Computed values

We ran SCAN on AlMn7Sc4 (space group P-3m1) (-3% uniaxial strain along [11-20]) and found that its electronic density of states near the Fermi level (within about 0.4 eV) is 1.010 states/eV per atom.
We ran PBE on AlFe8V3 (space group P3m1) and found that its lattice parameter a is 4.661 Å and its length of lattice vector c is 7.600 Å.
We ran LDA+U on Pb3Zr2TiO9 (space group Pm) and found that its directionally averaged hole effective mass (harmonic mean) is 0.522 m₀.
When BaSrAsI (space group R3m) is calculated with PBE (remark: without LO-TO splitting), the highest phonon wavenumber at q = 0 (without LO–TO splitting) is 145 1/cm.
When ScLiF4 (space group R-3m) (+4.5% shear strain between [0001] and [1-100]) is calculated with vdW-DF2, the computed direct band gap is 5.477 eV.
When AgHf2 (space group Cmmm) is calculated with PET-OMat-S (machine-learned potential), the G_Hill is 28.37 GPa, the VRH-averaged elastic modulus E is 77.66 GPa, the maximum zone-centre vibrational frequency of the computational cell is 132.5 1/cm and the total energy with respect to the I4/mmm-ordered phase is 231.1 meV/atom.
We ran PBEsol on Pt7Ir (space group Cmmm) (-1% biaxial strain in the (001) plane) and found that its lattice parameter a is 5.476 Å, its lattice parameter b is 10.93 Å, its length of lattice vector c is 3.956 Å, its density is 21.84 g/cm³, its mean distance to the closest neighbouring atom is 2.715 Å and its shortest bond length from Pt to its first coordination sphere is 2.707 Å.
We ran LDA on a sheet of GeIn2STe3 and found that its mean distance to the closest neighbouring atom is 2.761 Å, its thickness excluding van der Waals radii is 9.960 Å, its lattice parameter a is 4.019 Å and its avg. NN distance at the In site (6 neighbors) is 2.870 Å.
When ZrHfO4 (space group P21) is calculated with PBE (remark: doubtful), the directionally averaged hole effective mass (harmonic mean) is 2.469 m₀.
When ordered InTe0.5Se0.5 (space group R3m) is calculated with LDA (remark: doubtful), the G_Hill is 14.20 GPa, the VRH-averaged elastic modulus E is 36.42 GPa, the elastic tensor component C11 is 63.67 GPa, the elastic tensor component C12 is 20.63 GPa, the elastic tensor component C13 is 15.81 GPa and the elastic tensor component C33 is 33.38 GPa.
We ran PBEsol on CrCdSTe (space group P3m1) (+1% uniaxial strain along [1-100]) and found that its ⟨ε_⊥⟩ is -0.353 %.
When SiGe (space group P63mc) (-4.5% biaxial strain in the (11-20) plane) is calculated with GFN1-xTB (tight binding) (remark: without LO-TO splitting), the highest phonon wavenumber at q = 0 (without LO–TO splitting) is 460 1/cm. In experiments on Si0.5Ge0.5 (diamond-type random alloy, Fd-3m), the highest zone-centre phonon is 490 cm⁻¹ (film, 300 K, Raman scattering).